In the lab, AlN (P63mc) shows a band gap of 6.2 eV (2H, 300 K). Within r2SCAN+rVV10, wurtzite aluminum nitride (P6<sub>3</sub>mc) is found to have a calculated widest gap near the Fermi level of 4.817 eV and a calculated gap between filled and empty levels of 4.817 eV.
Substitutional Cl on the S site in a sheet of MoS<sub>2</sub> (molybdenum disulphide) (12.5% Cl doping) was studied in HSEsol (remark: doubtful: the moment doesn't fit the electron count, so bands are partly filled on this k-mesh), where its calculated widest gap near the Fermi level equals 1.096 eV, its calculated gap between filled and empty levels equals 0.000 eV, its net spin moment of the cell equals 0.778 μB and its largest spin moment on one atom equals 0.308 μB.
Within r2SCAN meta-GGA, substitutional Cl on the O site (site 1 of 4) in AlTaO<sub>4</sub> (aluminium tantalate) (C2/m) (1/24 substitution) is found to have a calculated widest gap near the Fermi level of 3.756 eV and a calculated gap between filled and empty levels of 0.433 eV.
Within HSE06 hybrid DFT, a neutral Se vacancy in In4TeSeS2 (P3m1) (32-atom cell) is found to have a calculated widest gap near the Fermi level of 0.588 eV and a calculated gap between filled and empty levels of 0.588 eV.
In the lab, Si0.5Ge0.5 (alloy, amorphous) shows an optical gap of 1.43 eV (film, hydrogenated a-Si,Ge:H, about 50 at.% Ge, magnetron sputtered, Tauc plot). Within HSE06@PBE, ordered Si<sub>0.5</sub>Ge<sub>0.5</sub> (Cm) is found to have a calculated widest gap near the Fermi level of 1.070 eV and a calculated gap between filled and empty levels of 1.070 eV.
When undoped LiMgBi (antifluorite type, F-43m) is measured, the band gap is 0.4 eV. A neutral Li-on-Mg antisite in half-Heusler LiMgBi (F-43m) (24-atom cell) was studied in mBJ, where its calculated widest gap near the Fermi level equals 1.165 eV and its calculated gap between filled and empty levels equals 0.000 eV.
Substitutional Bi on the Si site (site 2 of 2) in La<sub>2</sub>Si<sub>2</sub>O<sub>7</sub> (lanthanum disilicate) (P2<sub>1</sub>/m) (12.5% Bi doping) was studied in HSE06@PBE, where its calculated widest gap near the Fermi level equals 3.225 eV, its calculated gap between filled and empty levels equals 1.867 eV, its net spin moment of the cell equals 1 μB and its largest spin moment on one atom equals 0.184 μB.
When undoped ScCuS2 (P3m1) is measured, the band gap is 1.8 eV (optical absorption). Within PW91, a neutral vacancy on the Sc sublattice in ScCuS<sub>2</sub> (P3m1) (simulation box of 36 atoms) is found to have a calculated widest gap near the Fermi level of 1.065 eV and a calculated gap between filled and empty levels of 0.000 eV.
Within DFT (PBE), a neutral vacancy on the Hf sublattice (site 1 of 2) in HfC (hafnium monocarbide) (P6<sub>3</sub>mc) (simulation box of 32 atoms) (remark: doubtful: the moment doesn't fit the electron count, so bands are partly filled on this k-mesh) is found to have a calculated widest gap near the Fermi level of 0.470 eV and a calculated gap between filled and empty levels of 0.000 eV.
Within DFT (PBEsol), a neutral vacancy on the O sublattice (next to 1 Ge) in HfGeZrTiO<sub>8</sub> (C2) (simulation box of 24 atoms) (remark: doubtful: it relaxed to a cell whose proportions differ from the given one's by over 8%) is found to have a calculated widest gap near the Fermi level of 2.073 eV and a calculated gap between filled and empty levels of 2.073 eV.
Neutral interstitial O in ordered In<sub>0.25</sub>Ga<sub>0.75</sub>S (P3m1) (simulation box of 32 atoms) was studied in PBE+D3(BJ), where its calculated widest gap near the Fermi level equals 1.317 eV and its calculated gap between filled and empty levels equals 1.317 eV.
Within PBE0, ordered Si<sub>0.5</sub>Ge<sub>2.5</sub>N<sub>4</sub> (Pm) is found to have a calculated widest gap near the Fermi level of 4.788 eV and a calculated gap between filled and empty levels of 4.788 eV.
Within r2SCAN meta-GGA, Zr<sub>2</sub>Sn<sub>2</sub>S<sub>3</sub>Se<sub>5</sub> (P1) is found to have a calculated widest gap near the Fermi level of 0.634 eV and a calculated gap between filled and empty levels of 0.634 eV.
Within DFT (PBEsol), N substituting for O in alpha-LiAlO2 (R-3m) (under -0.75% of biaxial strain in the (0001) plane ({111} on the underlying cubic axes), 1 in 14) is found to have a calculated widest gap near the Fermi level of 5.519 eV and a calculated gap between filled and empty levels of 0.432 eV.
Within PBE+D3(BJ), a neutral vacancy on the Mg sublattice (site 1 of 3) in MgSnO<sub>2</sub> (Pm) (simulation box of 24 atoms) is found to have a calculated widest gap near the Fermi level of 0.949 eV and a calculated gap between filled and empty levels of 0.949 eV.
Within HSE06 hybrid DFT, ordered Sn<sub>0.5</sub>Si<sub>0.5</sub>C (P3m1) is found to have a calculated widest gap near the Fermi level of 1.602 eV and a calculated gap between filled and empty levels of 1.602 eV.
Within HSE06@PBE, N substituting for O (site 1 of 2) in Li4ZrO4 (Cmcm) (6.25% N) is found to have a calculated widest gap near the Fermi level of 2.680 eV, a calculated gap between filled and empty levels of 2.555 eV, a net spin moment of the cell of 1 μB and a largest spin moment on one atom of 0.271 μB.
Within HSE06 hybrid DFT, a neutral Sc-on-Ga antisite in ordered Ga<sub>0.25</sub>Sc<sub>0.75</sub>N (Pmmm) (simulation box of 32 atoms) is found to have a calculated widest gap near the Fermi level of 1.399 eV and a calculated gap between filled and empty levels of 1.399 eV.
Within r2SCAN meta-GGA, InGa<sub>5</sub>N<sub>6</sub> (P3m1) is found to have a calculated widest gap near the Fermi level of 1.153 eV and a calculated gap between filled and empty levels of 1.153 eV.
LiRuF<sub>6</sub> (R-3) was studied in DFT (PBE), where its calculated widest gap near the Fermi level equals 1.156 eV and its calculated gap between filled and empty levels equals 1.156 eV.
Measurements on KSbS2 (C2/c) find a band gap of 1.67 eV (polycrystal, 300 K, database entry flagged as not calculated). KSbS<sub>2</sub> (C2/c) was studied in HSE06@PBE, where its calculated widest gap near the Fermi level equals 2.279 eV and its calculated gap between filled and empty levels equals 2.279 eV.
In substituting for Ge (site 2 of 2) in Ge3SiO8 (C2) (1 in 6) was studied in PBEsol+D3(BJ), where its calculated widest gap near the Fermi level equals 3.420 eV and its calculated gap between filled and empty levels equals 0.000 eV.
A neutral vacancy on the La sublattice in LaAlH<sub>6</sub> (R-3m) (simulation box of 64 atoms) was studied in DFT (PBE) (remark: doubtful: the moment doesn't fit the electron count, so bands are partly filled on this k-mesh), where its calculated widest gap near the Fermi level equals 2.208 eV and its calculated gap between filled and empty levels equals 0.000 eV.
A neutral vacancy on the O sublattice (site 3 of 3) in GeSi<sub>2</sub>O<sub>6</sub> (C2) (simulation box of 36 atoms) was studied in DFT (PBEsol), where its calculated widest gap near the Fermi level equals 4.569 eV and its calculated gap between filled and empty levels equals 4.569 eV.